Computed values

At the DFT (PBEsol) level, tetragonal PtPdZnGa [P4mm, tetragonal] shows an average volume per atom of 14.1 Å³/atom.
Experiment gives unstrained Mo2B (I4/mcm) a volume of 12.15 Å³/atom (diffraction). At the MACE-MPA-0 (machine-learned potential) level, tetragonal Mo2B [I4/mcm, tetragonal] (biaxially strained by -1.5% in the (100) plane) shows an average volume per atom of 11.8 Å³/atom.
As measured, IF5 (C2/c) has a volume of 15.91 Å³/atom (diffraction). According to rev-vdW-DF2, orthorhombic IF5 [Cmc2_1, orthorhombic] (remark: doubtful: two programs disagree under rev-vdW-DF2) has an average volume per atom of 16.7 Å³/atom.
Measurements on Fe2B (I4/mcm) find a volume of 9.24 Å³/atom (diffraction). At the DFT (PBEsol) level, tetragonal Fe2B [I4/mcm, tetragonal] (all spins aligned parallel) shows an average volume per atom of 8.6 Å³/atom.